Simulation summary

When NbC (Fm-3m) is measured, the mean surface energy is 2.35 J/m². At the PBE level, the rock salt NbC (001) surface in Fm-3m (t_film = 9.0 Å) shows a surface energy σ of 1.41 J/m^2. According to PBE, O3 Sn2 Zn1 in Cm has a CBM effective mass of 0.82 m_e. At the LDA level, ordered In0.25Ga0.5Al0.25Sb in Ima2 shows a volume of 29.5 Å^3/atom. According to PBE, substitutional silicon on the germanium site (site 1 of 2) in ordered Hf0.5Zr0.5GeO4 in I-4 (1 of 4 replaced) has a unit-cell edge length a of 4.867 Å, a c of 10.63 Å, a ⟨d⟩ from the doped site to its 4 NNs of 1.681 Å and a per-atom volume change ΔV/V0 of -1.522 %. According to PBEsol+D3(BJ)-ATM, the ordered Ge0.75Si0.25 (11-20) surface in R3m (H-passivated thin film, t = 7.9 Å) has an ionization potential of 4.41 eV. At the PBEsol level, the neutral iron vacancy in Fe1 O4 Sb1 in Cmmm (24 atoms per supercell) shows a mean outward relaxation of the nearest neighbours around the defect of 0.118 Å and a largest displacement magnitude among host-lattice atoms of 0.217 Å. According to PBEsol, the ordered Ge0.5Si0.5O2 (110) surface in I4_1md (t_film = 8.6 Å) has an electron affinity (EA) of 5.57 eV. According to r²SCAN, the anti-CdI2-type Ag2O (11-20) surface (t_film = 6.2 Å) has a nearest-neighbor distance averaged over all atoms of 2.234 Å, a film thickness (nucleus to nucleus) of 4.683 Å and a minimum nearest-neighbour distance of 2.220 Å. When SnS1.25Se0.75 (alloy, P-3m1) is measured, the optical gap is 1.71 eV (300 K, piezoreflectance). At the HSE06 level, Sn4S5Se3 in Cm shows a calculated width of the largest electronic gap close to EF of 1.236 eV and a calculated HOMO-LUMO energy gap ΔEHL of 1.236 eV. According to RPBE, the Mo2 Nb1 (100) surface in Fmmm (t_film = 6.3 Å) (remark: doubtful: it includes the strain energy of another functional's geometry) has a surface energy σ of 3.15 J/m^2. At the PBE level, Sb2 Si1 Zn1 in P3m1 shows a DOS near EF (about ±0.2 eV) of 0.308 states/eV per atom. According to r2SCAN+D3(BJ), the neutral molybdenum vacancy (next to 3 Se and 3 Te) in ordered W0.5Mo0.5Se1.5Te0.5 in P3m1 (36-atom supercell, referenced to the pure elements) has a ΔEf of 4.15 eV. According to PBEsol, the CuAu-type NiPt (110) surface (t_film = 9.5 Å) has a DOS near EF (about ±0.2 eV) of 1.609 states/eV per atom, a spin polarization near the Fermi level of -49.28 % and a largest on-site spin moment of 0.757 μB. According to PBEsol, a (11-20) slab of Cd1 P2 Si1 (thickness ≈ 8 Å, indices referred to the ordered cell, As substituted for the outermost P) has an electron affinity (EA) of 4.56 eV. At the PBEsol level, the ordered PbS0.5Se0.5 (100) surface in P4/nmm (t_film = 8.6 Å) shows an ionization potential of 4.55 eV. At the vdW-DF-cx level, the (111) surface plane of awaruite (Ni3Fe) (t_film = 6.1 Å) shows a magnetic moment per atom of 1.26 Bohr magnetons per atom. According to PBEsol, a (100) slab of Al4 Sr1 (about 11 Å thick, with indium in place of the outermost aluminum) has a DOS near EF (about ±0.2 eV) of 0.293 states/eV per atom. According to HSEsol, the ordered Ba0.5Sr0.5ZnOS (010) surface in Amm2 (t_film = 9.6 Å) has a calculated Eg of 3.13 eV. In the lab, undoped O4 Ta1 Y1 (phase not stated) shows an optical gap of 5.2 eV (luminescence excitation spectrum). According to HSE06@PBE, substitutional nitrogen on the oxygen site (site 2 of 4) in O4 Ta1 Y1 in P2_1 (1 of 16 replaced) has a calculated width of the largest electronic gap close to EF of 2.452 eV, a calculated HOMO-LUMO energy gap ΔEHL of 2.292 eV, a net spin magnetic moment per cell of 1 μB and a largest on-site spin moment of 0.238 μB. At the PBEsol0 level, ordered AlAs0.6Sb0.4 in R3m shows a calculated Eg of 1.80 eV. At the LDA level, Cl9 Cr2 Rb3 in P6_3/mmc shows a largest on-site spin moment of 3.007 μB. As measured, AlGaO3 (alloy, R-3c) has a band gap of 6.45 eV (film, XPS energy-loss onset). According to HSE06@PBE, monoclinic AlGaO3 has a calculated Eg of 5.06 eV. At the PBEsol level, Al2 As2 In1 P1 in Cm shows a minimum nearest-neighbour distance of 2.370 Å. According to LDA, CdGeBi2 in P-4m2 has a formation energy of 0.16 eV atom⁻¹.